Simulation summary

* trigonal KTlBiF6 in P3: GW (G0W0 from HSE06) calculated E_gap 5.4 eV
* FeS in P42/mnm: hybrid DFT (HSE06) calculated E_gap 1.2 eV; vs observed: FeS (hexagonal troilite, P-62c): band gap 0.04 eV
* tetragonal Fe2CuGe in I4/mmm: DFT (r2SCAN) calculated E_gap 0.0 eV
* V2O5 in Cm: DD-r2SCANH calculated E_gap 2.0 eV; vs observed: V2O5 (Pmmn): band gap 2.23 eV
* Sr4Ca4Ti3Ge5O24 in I41/a: hybrid DFT (HSE06) calculated E_gap 3.9 eV
* ThZr2Se3S3 in P31m: r2SCAN+rVV10 calculated E_gap 1.5 eV
* AgNbO4 in P1: DFT (r2SCAN) calculated E_gap 0.0 eV
* Cs2ScInSn3 in Pnma: hybrid DFT (HSE06) calculated E_gap 1.2 eV
* orthorhombic ZnMn2S3 in Cmc21: hybrid DFT (HSE06) calculated E_gap 3.9 eV
* triclinic BiTe2 in P-1, spin polarisation off: r2SCAN+rVV10 calculated E_gap 0.3 eV
* monoclinic Zr2O3(NO3)2 in C2/m: r2SCAN+rVV10 calculated E_gap 3.9 eV
* monoclinic CuAsF5 in P21: r2SCAN+rVV10 calculated E_gap 1.7 eV
* monoclinic InRuO4 in P2/c: DFT (r2SCAN) calculated E_gap 0.9 eV
* Sb2SiSe5 in P21/c: HSE06+D3 calculated E_gap 0.8 eV
* orthorhombic Cu3PdO4 in Cmmm: r2SCAN+U calculated E_gap 0.8 eV
* monoclinic YMn2GaZr2N6 in Cm: hybrid DFT (HSE06) calculated E_gap 2.6 eV
* hexagonal phosphoryl nitride in P-6: DFT (r2SCAN) calculated E_gap 5.0 eV
* monoclinic strontium acetylide: r2SCANh calculated E_gap 3.3 eV
* NbPTe3Se in C2/c: r2SCAN+rVV10 calculated E_gap 0.0 eV
* orthorhombic VB2O4 in Pccn: r2SCAN+U calculated E_gap 2.8 eV
* triclinic NbSn2Bi in P-1: r2SCAN+rVV10 calculated E_gap 0.0 eV
* tetragonal MnTiN in P4/nmm: DFT (r2SCAN) calculated E_gap 0.0 eV
* monoclinic ScGaTe2Se in C2/m: r2SCAN+rVV10 calculated E_gap 0.3 eV
* orthorhombic PdHfO4 in Pca21: DFT (r2SCAN) calculated E_gap 0.6 eV
* In12P10S3 in Cmc21: hybrid DFT (HSE06) calculated E_gap 1.6 eV
* trigonal Sc6Zr2S9 in P-31m: hybrid DFT (HSE06) calculated E_gap 0.0 eV
* cinnabar (mercury(II) sulfide) in P3121: r2SCAN+rVV10 calculated E_gap 1.6 eV; vs observed: band gap 2.0 eV (α (cinnabar, hexagonal))
* tetragonal Ti3Mn4Ru2Ge3 in I4/mmm: DFT (r2SCAN) calculated E_gap 0.0 eV
* cubic Ac2Ge3O9 in I23: hybrid DFT (HSE06) calculated E_gap 3.5 eV
* Rb2UO4 in I4/mmm: hybrid DFT (HSE06) calculated E_gap 3.9 eV
* hexagonal K18SbP5 in P-6m2: hybrid DFT (HSE06) calculated E_gap 0.8 eV
* orthorhombic MgVBe2 in Pmm2: DFT (r2SCAN) calculated E_gap 0.0 eV